First-principles data

* monoclinic LaYTa2O8 (C2, no. 5), -0.75% (001) biaxial strain: GGA-PBE strain energy 0.826 meV per atom, avg. in-plane stress (+ = tension) -1.379 GPa
* ZrSSe, sheet: MS2 orientationally averaged effective hole mass (harmonic average) 0.237 m0
* NbSi4C5 (I-4m2): LDA near-Fermi-level density of states (DOS, window half-width ≈ 0.2 eV) 0.294 states/eV per atom
* monoclinic H12CrP4Cl2I (C2/m, no. 12): LDA net spin moment 0.15 Bohr magnetons per atom
* rhombohedral MnCoS2 (R-3m, no. 166): LDA net spin moment 1.08 Bohr magnetons per atom
* cubic ScZrPd4 (F-43m, no. 216): GGA-PBEsol theoretical density 9.233 g cm⁻³, mean nearest-neighbor separation 2.763 Å, lattice parameter along the a axis 7.394 Å, mean Pd-site bond distance (CN = 6) 2.614 Å
* rhombohedral Ge3Si3N8 (R3, no. 146), shear strain of +1.5% between the [0001] and [11-20] directions: AM05 effective mass of electrons 0.40 m0
* NaRb3H4 (Pmmm), +1% uniaxial strain along [010]: LDA orientationally averaged effective hole mass (harmonic average) 0.659 m0, strain energy 0.211 meV per atom, applied uniaxial stress (σ > 0 for tension) 0.354 GPa
* rhombohedral Ta4Mo2RuCo (R-3m, no. 166), +2% (0001) biaxial strain, out-of-plane dimension fixed: GGA-PBE near-Fermi-level density of states (DOS, window half-width ≈ 0.2 eV) 0.442 states/eV per atom, degree of spin polarisation around E_F 46.23 %, largest local spin magnetic moment μ_spin 1.159 Bohr magnetons
* rock-salt LaS (Fm-3m): r²SCAN compression modulus 85 GPa [experimental value: bulk modulus = 89 GPa (powder, synchrotron X-ray diffraction in a diamond anvil cell)]
* hexagonal AlB3P4 (P-6m2, no. 187): r2SCAN+rVV10 effective mass of electrons 0.31 m0
* tetragonal RbNaPb2Cl6 (P4/mmm, no. 123), at a pressure of 6 GPa: PBE+D3 volume 30.1 Å³/atom
* orthorhombic CsPbClI2 (Pmmm, no. 47), at a pressure of 3 GPa: HSE calculated E_g 2.85 eV
* monoclinic ScGaN2 (C2/m, no. 12): GGA-PBE theoretical density 5.511 g cm⁻³, mean nearest-neighbor separation 2.155 Å, lattice parameter along the a axis 10.33 Å, lattice constant b 3.120 Å, cell parameter along the c axis 5.401 Å, conventional unit-cell parameter β 98.89 deg
* trigonal InYAl2N4 (P3m1, no. 156): PET-MAD-S 1.6 (machine-learned potential) (remark: without LO-TO splitting) highest phonon wavenumber at q = 0 (without LO–TO splitting) 836 1/cm
* Mg4Hg2SeSTe4 (C2): PET-OMat-S (machine-learned potential) softest optical mode frequency at q = 0 (negative if unstable) 18.29 1/cm